{"formula": "orthorhombic Fr₂CuAgTiS₄", "sg": "C222, no. 21", "case": "+1% uniaxial strain along [010]", "xc": "r2SCAN", "calculated minimum direct band gap [eV]": 2.225}
{"formula": "trigonal RbHgScF₆", "sg": "P312, no. 149", "xc": "LDA", "calculated minimum direct band gap [eV]": 3.362}
{"formula": "hexagonal Hg₃STe₂", "sg": "P6₃mc, no. 186", "xc": "PBE0-1/3", "calculated minimum direct band gap [eV]": 0.603}
{"formula": "tetragonal GaB₂N₂P", "sg": "I4̄m2, no. 119", "xc": "DD-r²SCANH", "calculated minimum direct band gap [eV]": 2.051}
{"formula": "monoclinic Zr₂SSe₂Te", "sg": "Pm, no. 6", "case": "+0.8% uniaxial strain along [001]", "xc": "HSE12", "calculated minimum direct band gap [eV]": 0.816}
{"formula": "wurtzite BP", "sg": "P63mc", "case": "-0.8% uniaxial strain along [11-20]", "xc": "CAM-B3LYP", "calculated minimum direct band gap [eV]": 6.591, "strain energy [meV atom⁻¹]": 1.137, "uniaxial stress σ (positive in tension) [GPa]": -3.579, "lab value": "BP (F-43m): smallest direct gap 4.25 eV (film, photo- and electroreflectance)"}
{"formula": "tetragonal InAl₃As₄", "sg": "I4̄2m, no. 121", "xc": "PBEsol", "calculated minimum direct band gap [eV]": 1.260}
{"formula": "alpha-cristobalite GeO₂", "sg": "P4₁2₁2, no. 92", "case": "+2.25% uniaxial strain along [100]", "xc": "PBEsol", "calculated minimum direct band gap [eV]": 3.362, "lab value": "unstrained GeO2 (rutile, P42/mnm): band gap 4.6 eV"}
{"formula": "trigonal Ca₂SnSe₃", "sg": "P3̄m1, no. 164", "xc": "r2SCAN", "calculated minimum direct band gap [eV]": 1.652}
{"formula": "Ba2AuP", "sg": "Fm-3m", "case": "-0.75% biaxial strain in the (111) plane", "xc": "TASK", "calculated minimum direct band gap [eV]": 1.765}
{"formula": "Mg4HgS5", "sg": "R3m", "xc": "HSE06", "calculated minimum direct band gap [eV]": 2.312}
{"formula": "monoclinic Mg₂CdHgZn₂Te₆", "sg": "P2, no. 3", "case": "-2.4% biaxial strain in the (001) plane", "xc": "r²SCAN-L", "calculated minimum direct band gap [eV]": 0.832}
{"formula": "LiYAuIn", "sg": "F-43m", "xc": "HSE06", "calculated minimum direct band gap [eV]": 1.252}
{"formula": "monoclinic In₂BiSbS₂", "sg": "Cm, no. 8", "case": "-3% uniaxial strain along [010]", "xc": "HSE06+D3(BJ)", "calculated minimum direct band gap [eV]": 1.207, "strain energy [meV atom⁻¹]": 3.665, "uniaxial stress σ (positive in tension) [GPa]": -1.543}
{"formula": "RbK3Na4S4", "sg": "I4mm", "case": "+1.8% shear strain between [100] and [001]", "xc": "SCAN0", "calculated minimum direct band gap [eV]": 4.494}
{"formula": "orthorhombic Rb₂TeS₂", "sg": "Cmc2₁, no. 36", "case": "+1% biaxial strain in the (001) plane", "xc": "HSE06", "calculated minimum direct band gap [eV]": 1.983}
{"formula": "trigonal RbK₅P₂", "sg": "P3m1, no. 156", "case": "+1.5% biaxial strain in the (0001) plane", "xc": "AK13", "calculated minimum direct band gap [eV]": 3.753}
{"formula": "Lu2S3", "sg": "Fddd", "xc": "PBEsol", "calculated minimum direct band gap [eV]": 1.437}
{"formula": "rhombohedral GeBi₂Te₄", "sg": "R3̄m, no. 166", "case": "-1.5% uniaxial strain along [0001]", "xc": "HSE06", "calculated minimum direct band gap [eV]": 0.946, "lab value": "unstrained GeBi2Te4 (R-3m): band gap 0.18 eV"}
{"formula": "trigonal MgZn₃Se₂Te₂", "sg": "P3m1, no. 156", "xc": "r²SCAN+D3(BJ)+SOC", "calculated minimum direct band gap [eV]": 0.749}
{"formula": "orthorhombic AgCu₂PS₄", "sg": "Pmn2₁, no. 31", "case": "-1.6% biaxial strain in the (001) plane", "xc": "r2SCAN", "calculated minimum direct band gap [eV]": 1.759}
{"formula": "MgZnO2", "sg": "P4/nmm", "case": "at 8 GPa", "xc": "LDA", "calculated minimum direct band gap [eV]": 3.717, "lab value": "MgZnO2 (alloy, P63mc): band gap 4.5 eV (film)"}
{"formula": "hexagonal In₂GaAlO₆", "sg": "P6̄m2, no. 187", "case": "+1.6% biaxial strain in the (0001) plane", "xc": "HSE06", "calculated minimum direct band gap [eV]": 3.713}
{"formula": "monoclinic Be₂Hg₄TeSe₅", "sg": "Cm, no. 8", "case": "-3% biaxial strain in the (001) plane", "xc": "HSE06", "calculated minimum direct band gap [eV]": 0.987, "strain energy [meV atom⁻¹]": 16.66, "mean in-plane stress (negative in compression) [GPa]": -3.569}